CdZn4S5 (I-4) | HSE06 hybrid DFT | calculated direct gap E<sub>g</sub>^dir: 3.04 eV | calculated E<sub>g</sub>^SOC: 3.01 eV [experiment: CdZn4S5 (alloy, F-43m): band gap = 3.25 eV (film, 190 nm, optical absorption)]
ThOTe (P4/nmm) | derived from AMSET without the carriers' screening of phonons (r2SCAN's bands fitted to HSE06's, with spin-orbit coupling), and from the phonons' Boltzmann equation (r2SCAN+rVV10) | peak p-type ZT at 600 K with the lattice thermal conductivity scaled from 300 K: 0.106
HfTeO<sub>5</sub> (C2/c) | HSE06 hybrid DFT | heat of formation: -2.0 eV per atom
chalcopyrite ZnSiAs<sub>2</sub> | HSE06, with r2SCAN's spin-orbit correction | calculated band gap energy E<sub>g</sub> of the photodiode material: 1.69 eV
Hf6RuSb2 (P-62m), (10-10) surface | r2SCAN meta-GGA | surface energy γ: 1.6 J/m^2
Sc<sub>4</sub>CSb<sub>2</sub> (I4/mmm), wavelength: 633, thickness: 10 | DFT (PBEsol) | b* color value (+ yellow, − blue): -5 | CIELAB chroma C*<sub>ab</sub>: 6 | integrated solar absorptance A<sub>sol</sub> of an optically flat surface: 55 % | T<sub>vis</sub> (daylight, 10 nm thick film): 35 % | spectral width of the hyperbolic region: 0.00 eV | ΔR between polarizations at 633 nm: 4 points
Sr<sub>2</sub>Ni (C2/m) | r2SCAN+rVV10, for the best-conducting or the mean polarisation | energy of the lowest-lying plasmon mode for the most conducting or the mean polarization: 5.76 eV
orthorhombic Ni<sub>2</sub>Si | r2SCAN meta-GGA | B<sub>0</sub>: 215 GPa [experiment: bulk modulus = 147 GPa (orthorhombic Pbnm, x-ray diffraction)]
Sc<sub>5</sub>Se<sub>6</sub> (C2/m) | r2SCAN+rVV10 | mean atomic volume: 22 Å3/atom
Sr2Cu2ZrSe5 (C2/m) | a fit to the RPA's screening (on r2SCAN's bands) | screening parameter: 1.24 Å⁻¹
Al<sub>2</sub>TeSe<sub>4</sub> (I4/m) | HSE06 hybrid DFT | calculated direct gap E<sub>g</sub>^dir: 2.68 eV | theoretical density: 4.38 g/cm^3 | energy above the lowest-energy combination of other phases: 9 meV/atom
LaMoO<sub>3</sub> (Pnma), temperature: 300 | r2SCAN+U | r2SCAN+U BTE 4ph share of heat-carrying phonon scattering at T = 300 K: 7.8 % | phonon mean free path at 50% cumulative lattice thermal conductivity at 300 K (BTE, r2SCAN+U): 50.0 nm
Ag5InSn (P21/m) | r2SCAN meta-GGA | G: 27 GPa | Young's modulus: 73 GPa
ThMo<sub>2</sub>Si<sub>2</sub>C (P4/mmm) | r2SCAN meta-GGA | B<sub>0</sub>: 199 GPa
HfBaSi₃O₉ (#188) | HSE06 hybrid DFT | calculated direct gap E<sub>g</sub>^dir: 6.67 eV | calculated E<sub>g</sub>^SOC: 6.48 eV
TiAg<sub>2</sub> (P4/nmm) | r2SCAN meta-GGA | mean atomic volume: 17 Å3/atom
PuFeAl (P-62m) | r2SCAN meta-GGA (remark: the magnetic order is undecided) | magnetic moment: 1.1 μ_B/atom
BaCaGa4O8 (P-31m) | r2SCAN meta-GGA | magnetic moment: 0.0 μ_B/atom
Mg<sub>2</sub>ZnAs<sub>2</sub> (P3m1), temperature: 900, carriers: electrons, doping: 19 | r2SCAN's bands with HSE06's correction to the gap (with spin-orbit coupling) | calculated E<sub>g</sub>^SOC: 1.08 eV
Ba<sub>4</sub>BiS<sub>2</sub> (Cmcm) | r2SCAN meta-GGA | theoretical density: 4.92 g/cm^3 | energy above the lowest-energy combination of other phases: 50 meV/atom | E<sub>coh</sub>: 4.11 eV per atom | D(E<sub>F</sub>): 0.06 per eV per atom
Cu<sub>2</sub>ZnGeTeS<sub>3</sub> (Cm) | AMSET without the carriers' screening of phonons (r2SCAN's bands fitted to HSE06's, with spin-orbit coupling) | Seebeck coefficient calculated with AMSET at 900 K and an electron concentration of 10¹⁹ cm⁻³: -340 μV K⁻¹ | inverse electron lifetime due to polar phonons in the impurity-free crystal at 900 K: 69.5 per ps | relative contribution of polar optical phonons to electron scattering in the pure crystal at 900 K: 84 %
AgCuHgSiTe<sub>4</sub> (I-4) | phonons at Γ and the response to a field (r2SCAN) | DC dielectric constant specified in the AMSET settings: 16.0 | effective polar optical phonon energy: 10 meV
RbLa<sub>2</sub>Mn<sub>2</sub>O<sub>7</sub> (I4/mmm) | r2SCAN meta-GGA | magnetic moment: 0.0 μ_B/atom
Fe<sub>7</sub>Ti<sub>5</sub>O<sub>18</sub> (P1) | HSE06 hybrid DFT | frequency of the highest optical mode at Γ calculated with the HSE06 hybrid functional, neglecting LO–TO splitting: 728 cm-1 | integrated molar absorption coefficient of the strongest IR line at the HSE06 level: 2796 km/mol per formula unit | total IR intensity per unit volume (HSE06): 120.49 km/mol per Å³ | HSE06 IR intensity ratio I<sub>max</sub>/ΣI: 7 %